Computed values

Q: What does PBEsol give for Mg₄Ge₃Se₅Te₂ [R3m, rhombohedral] (biaxial ε∥ = -1%, (0001) plane)?
A: The cell volume per atom is 22 Å3/atom.

Task: estimate the HSE06 result for pyrochlore In₂Si₂O₇ (biaxial ε∥ = +1%, (001) plane).
Answer: cell volume per atom 10 Å3/atom
In the lab, unstrained In2Si2O7 (C2/m) shows a volume of 11.89 Å³/atom (300 K, diffraction).